[SCAN] CH3F [P21/c] (remark: doubtful: it includes the strain energy of another functional's geometry): ΔHf = -0.64 eV/atom
[PBEsol] NaLaHf2O6 [R3]: ΔHf = -3.37 eV/atom
[SOGGA] S7TeW3Zr [P3m1] (remark: doubtful: it includes the strain energy of another functional's geometry): ΔHf = -0.85 eV/atom
[HSE06] 2H-SeZn (remark: doubtful: it includes the strain energy of another functional's geometry): ΔHf = -0.86 eV/atom; vs expt.: SeZn (F-43m): formation enthalpy -160 kJ/mol (298 K, thermochemical tables)
[r2SCAN] GaPd8Ru2 [C2/m] (remark: doubtful: it includes the strain energy of another functional's geometry): ΔHf = -0.06 eV/atom
[LAK] HfS2Se4Sn2 [P3m1] (remark: doubtful: it includes the strain energy of another functional's geometry): ΔHf = -0.79 eV/atom
[RPA@r²SCAN] Al2C2CrTi3 [P3m1]: ΔHf = -0.60 eV/atom
[r2SCAN] Al2Au2CaSr [P-3m1]: ΔHf = -0.66 eV/atom